| crystal | space group | case | theory | result | experiment |
|---|---|---|---|---|---|
| Co2IrPd2 | P63/mmc | double counting: fixed, kelvin: 600 | PBEsol+DMFT at 600 K with a fixed double counting | magnetic ions' share of the states at the poorer edge of the gap by DMFT, taken as 0 if there is no gap or a wide band sets it 0.0 % | - |
| Ag3VO4 | R-3 | - | r²SCAN | density 6.53 g/cm³; cohesive energy 4.28 eV/atom | - |
| CrIrO4 | P-421m | - | GGA-PBE | largest atomic moment 1.75 μB; magnetisation 0.00 T; size of the spin polarisation at Fermi level 0.0 %; lead of parallel spins over the best other order -20 meV per magnetic atom | - |
| Cs3NiO2(O2)2 | C2/m | - | r²SCAN+U | density 3.70 g/cm³; energy above competing phases 37 meV/atom | - |
| Ca3(CN2)Te2 | C2/m | - | HSE | computed band gap 2.9 eV | - |
| Fe4Co3As | Im-3m | - | r²SCAN | computed band gap 0.0 eV | - |
| LuY3O6 | R-3 | - | GGA-PBE | volume 15 Å³ per atom | - |
| CuSiO3 | Pmma | - | r²SCAN+rVV10 | density 4.14 g/cm³; energy above competing phases 52 meV/atom; cohesive energy 5.60 eV/atom | - |
| LaSb | P63/mmc | - | GGA-PBE | computed band gap 0.0 eV | LaSb (NaCl type, Fm-3m): band gap = 0 eV (a metal, no gap) |
| Cs2VTe3 | C2/m | - | r²SCAN+rVV10 | net magnetic moment 0.0 μB per atom | - |
| Si4BiAs5 | Cm | - | r²SCAN+rVV10 | volume 24 Å³ per atom | - |
| Li3V3O8 | C2 | ISPIN = 1 | r²SCAN | computed band gap 0.1 eV | - |
| PbMo2O6 | P4/mmm | - | r²SCAN | formation energy -1.9 eV per atom | - |
| Ba2Ca2Mn3O9 | P3 | - | r²SCAN | formation energy -2.6 eV per atom | - |
| Hf3Ta2O11 | P21/c | - | the Bethe-Salpeter equation (on r²SCAN's bands) | binding energy of the lowest singlet exciton by the Bethe-Salpeter equation 0.466 eV; height of the first bright exciton above the lowest singlet 376 meV; separation of the lowest singlet from the first that isn't dark 97 meV; height of the lowest singlet exciton above the lowest triplet 72.5 meV | - |
| CsKHfO3 | Cmcm | - | r²SCAN | computed band gap 4.3 eV | - |
| LiBi2SbO6 | C2/c | - | DD-r²SCANH with spin-orbit coupling | computed band gap 4.8 eV | - |
| CsCrBr3 | I4/mcm | - | r²SCAN+U+rVV10 | volume 30 Å³ per atom | CsCrBr3 (P63mc): volume = 32.44 Å³/atom (diffraction) |
| NaThCoH6 | F-43m | - | r²SCAN | formation energy -0.4 eV per atom | - |
| CePt5Sb | R-3m | - | r²SCAN | volume 19 Å³ per atom | CePt5Sb (R-3): volume = 18.37 Å³/atom (293 K, diffraction) |
| CsW3O9 | P6/mmm | - | r²SCAN | volume 14 Å³ per atom | - |
| rock-salt ScS | Fm-3m | - | GGA-PBE | volume 18 Å³ per atom | volume = 17.23 Å³/atom (diffraction) |
| KCuThTe3 | Cmcm | - | r²SCAN+rVV10 | volume 33 Å³ per atom | - |
| Sr2Ir2Sn | C2/c | - | r²SCAN | formation energy -0.6 eV per atom | - |
| Cs2Au5 | P63/mmc | - | r²SCAN | volume 29 Å³ per atom | - |
| CsNaS | P4/nmm | - | HSE | computed band gap 3.5 eV | - |
| SrPtSb | P-6m2 | - | r²SCAN | density 8.29 g/cm³; cohesive energy 4.42 eV/atom; states at Fermi level 0.46 per eV per atom | - |
| NaFeSe2 | Pmc21 | - | r²SCAN | formation energy -0.7 eV per atom | - |
| ThAsNSe2 | P21/m | - | r²SCAN | formation energy -1.2 eV per atom | - |
| BaPb3I8 | R-3m | - | r²SCAN+rVV10 | net magnetic moment 0.0 μB per atom | - |
| Cs2S | P4/nmm | - | r²SCAN+rVV10 | density 4.10 g/cm³; energy above competing phases 43 meV/atom; cohesive energy 2.78 eV/atom | Cs2S (Pnma): density = 4.15 g/cm³ (pycnometric), cohesive energy = 2.74 eV per atom (heats of formation) |
| LaRhSb | P63/mmc | - | r²SCAN | volume 25 Å³ per atom | - |